Calculated properties

compound; symmetry; case; functional; remark; result; experiment
D0a TaNi3; -; -; GGA-PBEsol; -; D(E) averaged from about 0.2 eV below to about 0.2 eV above E_F 0.616 states/eV per atom; -
AgCuSnSe3; Cm; -; GGA-PBEsol; doubtful; D(E) averaged from about 0.2 eV below to about 0.2 eV above E_F 0.092 states/eV per atom; -
TaTi3Ge4Si4; C2; -; GGA-PBEsol; -; D(E) averaged from about 0.4 eV below to about 0.4 eV above E_F 0.301 states/eV per atom; -
WMo2ReS8; Imm2; (010)-plane biaxial strain: +2.4%, cell clamped out of plane; PBE+D3(BJ); -; "mean distance to the closest neighbouring atom 2.406 angstrom; shortest Mo–neighbor distance in the first coordination shell 2.415 angstrom; d_max from Mo to its first coordination shell 2.417 angstrom"; -
ordered GaSe0.5S0.5; -; two-dimensional structure; GGA-PBE; without LO-TO splitting; top zone-centre optical mode 325 cm^-1; -
B13N2; R-3m; at 16 GPa; r²SCAN; -; V/N 6.8 Å³/atom; B13N2 (R-3m) at ambient pressure: volume 7.00 Å³/atom (297 K, diffraction)
ordered Sn0.5Ge0.5O2; -; two-dimensional structure, uniaxial strain of -0.8% parallel to the shortest primitive vector; rigid-ion Morse (force field); without LO-TO splitting; top zone-centre optical mode 797 cm^-1; -
MoTe2; -; two-dimensional structure, +4.5% in-plane uniaxial strain perpendicular to the shortest lattice vector, other dimensions fixed; r²SCAN; -; ionisation energy 5.16 eV; -
NiVN2Br2; P-6m2; -; PBE+D2; -; "D(E) averaged from about 0.2 eV below to about 0.2 eV above E_F 0.797 states/eV per atom; spin polarization ratio near the Fermi energy -17.83 %; largest on-site spin moment 1.247 μ_B"; -
Be2NiCo; Fm-3m; -; r²SCAN+rVV10; -; "D(E) averaged from about 0.2 eV below to about 0.2 eV above E_F 0.332 states/eV per atom; average Fermi velocity 5.580 10⁵ m/s"; -
BaYAu2O5; P4/mmm; -; MACE-MPA-0 (machine-learned potential); -; K_0 93 GPa; -
AlB5As6; Amm2; -; DFT-LDA; -; D(E) averaged from about 0.4 eV below to about 0.4 eV above E_F 0.064 states/eV per atom; -
TiSeTe; -; sheet; r²SCAN; doubtful; E_vac − E_F 4.94 eV; -
Zr3N2O3; Cmc21; (001)-plane biaxial strain: +2.25%; GGA-PBEsol; -; V/N 14.6 Å³/atom; -
Ba4Ni6MoO16; Fmm2; -; PBE+U; -; E_form -1.78 eV atom⁻¹; -
ordered NaCl0.8Br0.2; R-3m; (0001)-plane biaxial strain: +2.4%, cell clamped out of plane; GGA-PBEsol; -; calculated bandgap 4.09 eV; -
PdTaNbS6; -; sheet, +3% uniaxial strain along a shortest lattice vector; PET-MAD-S 1.6 (machine-learned potential); -; "elastic strain energy 8.542 meV/atom; σ_2D (uniaxial, tensile positive) 2.725 N/m"; -
MoPt; P-6m2; (0001)-plane biaxial strain: -2%; GGA-PBEsol; doubtful; elastic strain energy 22.19 meV/atom; -
Zr2CS MAX phase; P63/mmc; (11-20)-plane biaxial strain: -1.2%; r²SCAN; -; V/N 15.3 Å³/atom; unstrained Zr2CS (P63/mmc): volume 15.12 Å³/atom (diffraction)
rock-salt ZrN; Fm-3m; +1% uniaxial strain along [001]; PW91; -; "electronic DOS g(E_F) 0.342 states/eV per atom; average Fermi velocity 10.07 10⁵ m/s; elastic strain energy 1.756 meV/atom; stress along the uniaxial loading direction (positive for tension) 4.750 GPa"; -
c-ZrO2; -; -; GW (G0W0 from PBE); -; calculated bandgap 4.77 eV; band gap 5.7 eV (cubic)
Si5C4Ge; P3m1; at 16 GPa; RPBE+SOC; -; D(E) averaged from about 0.2 eV below to about 0.2 eV above E_F 0.161 states/eV per atom; -
GeSb2S4; R3m; pressure: 3 GPa; vdW-DF-C09; -; V/N 21.6 Å³/atom; -
NaZnSb; P4/nmm; -; r²SCAN; -; V/N 24.3 Å³/atom; volume 24.61 Å³/atom (diffraction)
Be2Ta; Fd-3m; pressure: 6 GPa; r²SCAN; -; "cell length a 6.437 angstrom; ρ 9.908 g/cm3; mean distance to the closest neighbouring atom 2.407 angstrom; shortest Be–neighbor distance in the first coordination shell 2.276 angstrom; d_max from Be to its first coordination shell 2.276 angstrom; change in cell volume -3.218 %"; "Be2Ta (C15, Fd-3m) at ambient pressure: a = 6.507 Å; Be2Ta (Fd-3m) at ambient pressure: density 8.95 g/cm³"
Na2MgSn; P63/mmc; (0001)-plane biaxial strain: +1.5%; GGA-PBEsol; -; "elastic strain energy 2.689 meV/atom; half-trace of the in-plane stress tensor (compression negative) 1.138 GPa"; -
Hf3Zr3CN5; Cm; under uniaxial strain of +3% in the [100] direction; TPSS; -; calculated bandgap 0.00 eV; -
AuInCr4S8; F-43m; no spin; GGA-PBEsol; -; "cell length a 9.827 angstrom; ρ 5.432 g/cm3; mean distance to the closest neighbouring atom 2.280 angstrom"; -
Au3PdSn4; P2/m; under uniaxial strain of -2% in the [100] direction; PET-OMat-S (machine-learned potential); -; V/N 22.9 Å³/atom; -
ZrGeO4; I-4m2; pressure: 2 GPa; GGA-PBE; -; reciprocal of the direction-averaged inverse hole effective mass 5.089 m_e; -
A15 Mo3Ga; Pm-3n; -; GGA-PBE; -; "ρ 9.689 g/cm3; mean distance to the closest neighbouring atom 2.557 angstrom; cell length a 4.967 angstrom; average of the 14 shortest interatomic distances from the Mo site 2.886 angstrom"; a = 4.943 Å (β-W type)
In3Al3P4As2; Cm; -; PET-OMat-S+D3(BJ) (machine-learned potential); without LO-TO splitting; top zone-centre optical mode 435 cm^-1; -